Volume, by material and method

SnSb2Te4 (R-3m): calculated: optB86b-vdW 32.35 Å³/atom; vdW-DF3-opt2 32.3 Å³/atom; r²SCAN+rVV10 32.61 Å³/atom; DFT (LDA) 31.14 Å³/atom; DFT-r2SCAN 33.65 Å³/atom; rVV10 34.07 Å³/atom; DFT-PBE 33.9 Å³/atom; DFT-HSE06 33.08 Å³/atom | expt.: 31.94 Å³/atom (diffraction)
Pb3Zn3WO6(PO4)2 (P321): calculated: r²SCANh 13.69 Å³/atom; DFT-r2SCAN 13.75 Å³/atom; r²SCAN+rVV10 13.53 Å³/atom; DFT-HSE06 13.96 Å³/atom | expt.: 13.79 Å³/atom (293 K, diffraction)
CoC4N6 (Pnnm): calculated: DFT-r2SCAN 14.27 Å³/atom | expt.: 14.16 Å³/atom (123 K, diffraction)
PbS2O3 (Pbca): calculated: r²SCAN+rVV10 16.39 Å³/atom | expt.: 16.67 Å³/atom (293 K, diffraction); 16.68 Å³/atom (293 K, diffraction)
C9H5N (P-1): calculated: HSE06+D3 11.45 Å³/atom; HSE06+D3(BJ) 11.15 Å³/atom; PBEsol+D3 10.21 Å³/atom; r²SCAN+D3(BJ) 10.83 Å³/atom; PET-MAD-S 1.6+D3(BJ) (machine-learned potential) 11.19 Å³/atom; rVV10 10.84 Å³/atom; PET-OMAD-S+D3(BJ) (machine-learned potential) 10.44 Å³/atom; r²SCAN+D4 10.96 Å³/atom | expt.: 11.57 Å³/atom (173 K, diffraction); 11.28 Å³/atom (120 K, diffraction)
α-KAlH4: calculated: DFT-r2SCAN 15.17 Å³/atom; r²SCAN+rVV10 14.67 Å³/atom | expt.: 16.02 Å³/atom (diffraction)
YbCl2 (Pbca): calculated: r²SCAN+rVV10 24.15 Å³/atom; DFT-PBEsol 23.83 Å³/atom; HSEsol 24.79 Å³/atom; DFT-HSE06 26.14 Å³/atom; DFT-PBE 25.76 Å³/atom; DFT-r2SCAN 24.83 Å³/atom; PBE0 26.08 Å³/atom; DFT (LDA) 22.51 Å³/atom | expt.: 25.61 Å³/atom (diffraction)
tetragonal LaOCl (P4/nmm): calculated: HSEsol 18.91 Å³/atom; DFT-PBEsol 18.92 Å³/atom; DFT (LDA) 18.33 Å³/atom; revPBE 20.56 Å³/atom; DFT-r2SCAN 19.64 Å³/atom; PBE0 19.57 Å³/atom; BLYP 20.92 Å³/atom; DFT-PBE 19.85 Å³/atom | expt.: 19.47 Å³/atom (293 K, diffraction)
CsMnGa2(PO4)3·2H2O (C2/c): calculated: r²SCAN+U 11.82 Å³/atom | expt.: 11.82 Å³/atom (296 K, diffraction)
C9H10ClNO2 (P-1): calculated: r²SCAN+rVV10 9.5 Å³/atom | expt.: 9.97 Å³/atom (120 K, diffraction)
RePOCl8 (Pnma): calculated: r²SCAN+rVV10 24.65 Å³/atom | expt.: 25.68 Å³/atom (diffraction)
C2H4CdIN5 (P21/c): calculated: r²SCAN+rVV10 13.43 Å³/atom | expt.: 13.88 Å³/atom (293 K, diffraction)